Task: estimate the r2SCAN result for CaPd$_{6}$As (Fm$\bar{3}$m).
Answer: formation energy -0.34 eV per atom

Task: estimate the r2SCAN result for the (010) face of post-perovskite CaPtO$_{3}$.
Answer: surface energy 1.66 J/m²

Task: estimate the r2SCAN result for the (103) surface of Zr2Cu2Si3 (P4/nmm).
Answer: work function 3.82 eV

Task: estimate the r2SCAN+U+rVV10 result for Ni$_{2}$(TeO$_{3}$)Cl$_{2}$ (P2$_{1}$/m).
Answer: formation energy -1.13 eV per atom

Q: What does r2SCAN give for the (221) face of disilicon dinitride oxide (Cmc2$_{1}$) (remark: may be polar)?
A: The surface energy is 2.62 J/m².

Task: estimate the r2SCAN result for BaGaBi$_{2}$ (C2/c).
Answer: net magnetic moment 0.00 μB per atom

Q: What does r2SCAN give for breathing pyrochlore LiInCr$_{4}$S$_{8}$?
A: The net magnetic moment is 0.86 μB per atom.

Task: estimate the r2SCAN result for 3C-germanium carbide.
Answer: density 5.88 g/cm³ and cohesive energy 5.36 eV/atom

Q: What does r2SCAN give for the (211) face of Ca$_{3}$InO (Pm$\bar{3}$m)?
A: The work function is 2.82 eV.

Q: What does r2SCAN+rVV10 give for the (01-12) surface of Mo3N2 (R-3m)?
A: The surface energy is 3.16 J/m².

Task: estimate the HSE06 result for Mg$_{2}$Ge$_{2}$AsP$_{3}$ (C2).
Answer: theoretical band gap 2.03 eV

Task: estimate the r2SCAN result for Ti8N8H (F-43m) (no spin).
Answer: formation energy -1.69 eV per atom

Task: estimate the r2SCAN+rVV10 result for Y2NiGa (P21/m).
Answer: bulk modulus 72 GPa

Task: estimate the r2SCAN result for Ag6HgIn (Amm2).
Answer: bulk modulus 92 GPa

Task: estimate the HSE06+D3 result for Bi2GeTe4 (R-3m).
Answer: volume 30.4 Å³ per atom
When it is measured, the volume is 29.61 Å³/atom (diffraction).

Q: What does r2SCAN give for Nb5Pd4P4 (I4/m)?
A: The volume is 15.0 Å³ per atom.
As measured, it has a volume of 14.86 Å³/atom (295 K, diffraction).

Q: What does r2SCAN give for the (10$\bar{2}$) face of Zn$_{3}$Mo$_{2}$O$_{9}$ (P2$_{1}$/m)?
A: The surface energy is 0.46 J/m².

Task: estimate the r2SCAN result for the (010) surface of BiTaO4 (Pnna).
Answer: adsorption energy of H on an anion 0.37 eV

Task: estimate the r2SCAN, from the Fermi surface result for Y$_{2}$Cu$_{7}$ (R$\bar{3}$m).
Answer: mean plasma frequency 3.85 eV

Q: What does HSE06 give for CuCSeO3F3 (R-3)?
A: The theoretical band gap is 1.27 eV.

Task: estimate the r2SCAN+rVV10 result for the (100) face of normal spinel magnesium aluminium oxide.
Answer: surface energy 1.59 J/m²
In experiments on MgAl2O4 (spinel, Fd-3m), the mean surface energy is 1.8 J/m² (surface enthalpy, average over faces, derived indirectly, oxide melt solution calorimetry).

Task: estimate the r2SCAN+rVV10 result for the (211) face of Ga$_{2}$BiP (I$\bar{4}$2d).
Answer: surface energy 0.75 J/m²

Task: estimate the r2SCAN result for Sc$_{6}$As$_{5}$Se (C2/m).
Answer: formation energy -1.67 eV per atom

Q: What does r2SCAN give for Cr4ZnGaC2 (P-6m2)?
A: The density is 6.38 g/cm³, the energy above competing phases is 39 meV/atom, the cohesive energy is 4.22 eV/atom and the states at Fermi level is 0.30 per eV per atom.